Computed values

Q: What does LDA (VWN) give for ordered LaSb0.5As0.5 in P4/mmm (remark: doubtful: it includes the strain energy of another functional's geometry)?
A: The mixing energy relative to LaSb and LaAs in the Fm-3m structure is 47.18 meV/atom.

Task: estimate the v2-sregTM result for Zn3MoTi2 in P4/mmm.
Answer: calculated bandgap energy 0.0 eV

Q: What does r²SCAN give for ordered Hf0.5Ti0.5Se2 in Pmn2_1?
A: The direction-averaged hole mass mh (harmonic mean) is 0.960 m_0.

Task: estimate the LDA result for ZrIn3 in I4/mmm.
Answer: near-Fermi-level density of states (DOS, window half-width ≈ 0.2 eV) 0.342 states/eV per atom and ⟨vF⟩ 6.437 10⁵ m/s

As measured, Bi2CuO4 (P4/ncc) has a volume of 14.96 Å³/atom (2 K, diffraction).
Task: estimate the r²SCAN result for Bi2CuO4 in P4/ncc (remark: not the ground state).
Answer: cell volume per atom 15 A^3/atom

Q: What does LDA give for Cd2OTe in I-42d?
A: The cell volume per atom is 23 A^3/atom.

Q: What does PBEsol give for RuAu2Br6 in R-3?
A: The max. atomic spin moment ms is 0.000 Bohr magnetons.

Q: What does PBEsol give for Hg3ZnS2Te2 in R3m?
A: The frequency of the lowest Γ-point optical mode (negative values denote imaginary frequencies) is 19.46 cm⁻¹.

Task: estimate the r²SCAN result for Au3Ag in Cmmm.
Answer: near-Fermi-level density of states (DOS, window half-width ≈ 0.4 eV) 0.281 states/eV per atom

Task: estimate the HSE06 result for AlGa2PdPt2Ti3 in Amm2.
Answer: E_form -0.9 eV atom⁻¹

Task: estimate the PBEsol result for GaGeO3 in P-31m (-3.6% uniaxial strain along [11-20]).
Answer: frequency of the lowest Γ-point optical mode (negative values denote imaginary frequencies) 136.3 cm⁻¹, mean high-frequency relative permittivity 4.075 and static refractive index n(0) averaged over directions 2.019

Q: What does LDA give for Sr2SiSe5 in Cm?
A: The cell volume per atom is 26 A^3/atom.

Task: estimate the r²SCAN result for ordered Ta0.25Nb0.75Pt in Fmm2.
Answer: calculated density 15.88 g/cm³, mean distance to the closest neighbouring atom 2.786 Å, a-axis length 5.578 Å, cell parameter along the b axis 9.256 Å, lattice parameter c 10.05 Å and average distance from Nb to its 12 nearest neighbors 2.844 Å

Task: estimate the GAM result for Co8Mo in I4/mmm (remark: doubtful: it includes the strain energy of another functional's geometry).
Answer: E_form 0.2 eV atom⁻¹

Q: What does PBEsol+D3(BJ) give for HgBeGeSe4 in I-4 (remark: doubtful: it includes the strain energy of another functional's geometry)?
A: The E_form is -0.3 eV atom⁻¹.

Q: What does MACE-MPA-0 (machine-learned potential) give for LaYInCd in F-43m?
A: The isotropic shear modulus μ (Hill approximation) is 21.57 GPa, the modulus of elasticity (Hill average) is 56.73 GPa, the elastic constant C11 is 65.13 GPa, the elastic constant C12 is 44.00 GPa, the elastic constant C44 is 34.66 GPa and the Poisson's ratio (Voigt–Reuss–Hill average) is 0.315.